Compound, Case, observed, Functional, Remark, Highest-frequency Γ mode without LO–TO splitting [cm^-1]
galena (PbS), biaxially strained by +2% in the (111) plane, "unstrained PbS (Fm-3m): highest zone-centre phonon = 65.04 cm⁻¹ (300 K, zone-centre TO phonon)", DFT (r2SCAN), without LO-TO splitting, 48